Computed values

formula & symmetry & case & experiment & method & remark & result \\
\hline
Rh2MnAl & Fm-3m & - & - & DFT-r2SCAN & - & average energy of a set of vacancies 1.79 eV \\
Zn$_8$PdSc$_{15}$O$_{32}$ & C2/m, monoclinic & - & - & DFT-r2SCAN & - & theoretical density 4.55 g cm⁻³; formation energy ΔE$_{cp}$ relative to the most competing phases 46 meV atom⁻¹; cohesive energy 6.02 eV per atom \\
Sr2DyMoO6 & P21/c & - & - & DFT-HSE06 & 4f levels left out & theoretical minimum direct band gap 1.38 eV \\
vanadium pentoxide (V$_2$O$_5$) & Pmmn, orthorhombic & - & smallest direct gap = 2.3 eV (powder, diffuse reflectance), density = 3.36 g/cm³ (293 K) & DFT-HSE06 & - & theoretical minimum direct band gap 4.07 eV; theoretical density 3.12 g cm⁻³; formation energy ΔE$_{cp}$ relative to the most competing phases -34 meV atom⁻¹ \\
NbTe$_5$ & Cmcm, orthorhombic & - & - & optB86b-vdW & - & E$_{form}$ -0.21 eV per atom \\
Sr$_2$Ga$_2$O$_5$ & Pbca, orthorhombic & - & - & DD-RSH-CAM with spin-orbit coupling & - & theoretical excess of the smallest direct bandgap over the fundamental bandgap at the DD-RSH-CAM level 0.00 eV \\
Ga$_2$GeTe & I$\bar{4}$2d, tetragonal & neutral Te monovacancy, Te-rich & - & HSEsol & - & formation enthalpy 3.42 eV \\
nickel stannate (NiSnO$_3$) & R$\bar{3}$, rhombohedral & (0001) slab & - & the study of adsorption in HSE06+D4 (starting from r²SCAN's structures) & - & E$_{ads}$ of OH (HSE06+D4) 1.386 eV \\
NiFeV$_4$O$_{12}$ & P2/m, monoclinic & - & - & DFT-r2SCAN & - & theoretical density 4.24 g cm⁻³; formation energy ΔE$_{cp}$ relative to the most competing phases 32 meV atom⁻¹; cohesive energy 5.71 eV per atom; Fermi-level density of states 0.20 per eV per atom \\
Dy3Co3Cu & Cmcm & - & - & DFT-r2SCAN & - & B$_0$ 90 GPa \\
double perovskite barium nickel tungstate & - & neutral O monovacancy, O-rich & - & r²SCAN+U & - & formation enthalpy 5.73 eV \\
zinc silicate phase II & - & - & Zn2SiO4 (willemite, R-3): band gap = 5.4 eV & evGW0 from r²SCAN & - & minimum direct band gap (evGW0) 6.18 eV \\
Hg$_2$CdSeS$_2$ & I$\bar{4}$m2, tetragonal & - & - & r²SCAN+rVV10 & - & B$_0$ 58 GPa \\
Ag$_2$SnTeS$_2$ (132) surface & Imm2, orthorhombic & - & - & r²SCAN+rVV10 & - & surface energy γ 0.45 J m⁻² \\
Y3SnN2 & P63/mmc & - & - & r²SCAN+rVV10 & - & theoretical density 6.18 g cm⁻³; formation energy ΔE$_{cp}$ relative to the most competing phases 49 meV atom⁻¹; cohesive energy 5.95 eV per atom; Fermi-level density of states 0.20 per eV per atom \\
Li$_4$TeO$_5$ & P$\bar{1}$, triclinic & - & - & DFT-HSE06 & - & theoretical bandgap energy 4.90 eV \\
ScRhSb (101) surface & Pnma, orthorhombic & slab: large & - & the study of adsorption in BEEF-vdW (on RPBE's structures) & - & BEEF-vdW error estimate for E$_{ads}$(O) 0.35 eV \\
sodium cyanate (NaOCN) & R3m, rhombohedral & (11$\bar{2}$0) slab & - & the study of adsorption in HSE06 (starting from r²SCAN's structures) & - & HSE06 adsorption energy of H 1.21 eV \\
yttrium carbodiimide (Y$_2$(CN$_2$)$_3$) & R$\bar{3}$c, rhombohedral & - & - & DFT-HSE06 & - & theoretical bandgap energy 5.22 eV \\
Ni3Sn-type Mn$_3$Sn & - & - & - & DFT-r2SCAN & - & net spin moment 0.00 Bohr magnetons per atom \\
CaLaGa & P63/mmc & - & - & DFT-HSE06 & - & theoretical bandgap energy 0.00 eV \\
LaCuOTe & P4/nmm & - & - & DFT-r2SCAN & - & E$_{form}$ -2.09 eV per atom \\
Y$_2$RhGa & Fm$\bar{3}$m, cubic & - & - & r²SCAN+rVV10 & - & G 34 GPa; modulus of elasticity in tension 91 GPa \\
double perovskite Ba$_2$CaTeO$_6$ & - & - & - & DFT-HSE06 & - & V/N 14.8 Å³ per atom \\